Calculated properties

We ran r²SCAN on triclinic La₅C₂Cl₉ in No. 2 and found that its cell volume per atom is 25.0 Å³ per atom. In the lab, La5C2Cl9 (P-1) shows a volume of 24.48 Å³/atom (diffraction).
When orthorhombic V₂Mo in No. 69 is calculated with r²SCAN, the cell volume per atom is 14.0 Å³ per atom.
When tetragonal Li₂InGaSe₄ in No. 82 is calculated with r2SCAN+rVV10, the cell volume per atom is 24.4 Å³ per atom.
When Y3Rh2 in P-3m1 is calculated with r²SCAN, the cell volume per atom is 23.6 Å³ per atom.